First-principles data

Task: estimate the DFT-HSE06 result for P on the Se site (6-fold site) in CsGaSe2 in C2 (sublattice concentration 1/16).
Answer: calculated max. energy gap near E_F 1.828 eV, calculated gap between the highest occupied and lowest unoccupied levels 1.534 eV, total spin moment per cell 1 μB and largest local spin magnetic moment μ_spin 0.453 μB

Q: What does DFT-HSE06 give for F2K3NaO6P2 in P-3m1?
A: The calculated max. energy gap near E_F is 6.366 eV and the calculated gap between the highest occupied and lowest unoccupied levels is 6.366 eV.

Task: estimate the DD-PBE0 result for Ir on the Sn site in cassiterite (O2Sn) (sublattice concentration 1/8).
Answer: calculated max. energy gap near E_F 2.486 eV, calculated gap between the highest occupied and lowest unoccupied levels 2.486 eV, total spin moment per cell 1 μB and largest local spin magnetic moment μ_spin 0.602 μB
As measured, undoped O2Sn (P42/mnm) has a band gap of 3.6 eV (300 K, optical).

Task: estimate the DD-r2SCANH result for a neutral Mg vacancy (site 1 of 2) in Mg2Sn3ZnO6 in Pm (24-atom cell) (remark: doubtful: the moment doesn't fit the electron count, so bands are partly filled on this k-mesh).
Answer: calculated max. energy gap near E_F 0.791 eV, calculated gap between the highest occupied and lowest unoccupied levels 0.000 eV, total spin moment per cell 1.002 μB and largest local spin magnetic moment μ_spin 0.206 μB

Task: estimate the DD-r2SCANH result for Fe3Al2Si3 in P-1.
Answer: calculated max. energy gap near E_F 0.684 eV and calculated gap between the highest occupied and lowest unoccupied levels 0.684 eV
In experiments on it, the band gap is 0.18 eV (polycrystal, Arrhenius plot of resistivity).

Q: What does DFT-PBEsol give for CdPb3S2Se2 in R3m?
A: The calculated max. energy gap near E_F is 0.402 eV and the calculated gap between the highest occupied and lowest unoccupied levels is 0.402 eV.

Q: What does TM give for Au substituting for Bi (site 2 of 2) in rhombohedral BaBiO3 in R-3 (1 in 6) (remark: doubtful)?
A: The calculated max. energy gap near E_F is 0.380 eV.

Task: estimate the DD-r2SCANH result for F5NaORb2Zr in I4mm.
Answer: calculated max. energy gap near E_F 9.525 eV and calculated gap between the highest occupied and lowest unoccupied levels 9.525 eV

Task: estimate the rVV10 result for neutral interstitial Te in ordered PbS0.75Te0.25 in Pm (32-atom supercell).
Answer: calculated max. energy gap near E_F 0.452 eV and calculated gap between the highest occupied and lowest unoccupied levels 0.452 eV

Q: What does HSEsol give for Cs2MnSe2 in Ibam (remark: not the ground state)?
A: The calculated max. energy gap near E_F is 2.579 eV, the calculated gap between the highest occupied and lowest unoccupied levels is 2.579 eV and the largest local spin magnetic moment μ_spin is 4.528 μB.

Q: What does DD-RSH-CAM give for a neutral vacancy on the As sublattice (site 5 of 5) in Al2As5Ga4P in Pm (24-atom supercell) (remark: doubtful: the moment doesn't fit the electron count, so bands are partly filled on this k-mesh)?
A: The calculated max. energy gap near E_F is 0.358 eV, the calculated gap between the highest occupied and lowest unoccupied levels is 0.000 eV, the total spin moment per cell is 0.750 μB and the largest local spin magnetic moment μ_spin is 0.067 μB.

Q: What does DFT-HSE06 give for CuHfS3Tl in Cmcm?
A: The calculated max. energy gap near E_F is 1.750 eV and the calculated gap between the highest occupied and lowest unoccupied levels is 1.750 eV.

Q: What does DFT-HSE06 give for Hf on the Y site in AlLuO6Y2 in R-3 (sublattice concentration 1/8)?
A: The calculated max. energy gap near E_F is 3.870 eV, the calculated gap between the highest occupied and lowest unoccupied levels is 1.823 eV, the total spin moment per cell is 1 μB and the largest local spin magnetic moment μ_spin is 0.144 μB.

Task: estimate the DFT-r2SCAN result for a neutral vacancy on the Sn sublattice (next to 4 S and 2 Se) in a sheet of SSeSn (24-atom supercell).
Answer: calculated max. energy gap near E_F 0.686 eV and calculated gap between the highest occupied and lowest unoccupied levels 0.686 eV

Q: What does DD-r2SCANH give for Hg2Zn6SeS7 in Pm (far pair)?
A: The calculated max. energy gap near E_F is 2.390 eV and the calculated gap between the highest occupied and lowest unoccupied levels is 2.390 eV.

Task: estimate the DFT-HSE06 result for F6Mn2Sn in P-31m.
Answer: calculated max. energy gap near E_F 4.068 eV, calculated gap between the highest occupied and lowest unoccupied levels 4.068 eV and largest local spin magnetic moment μ_spin 4.471 μB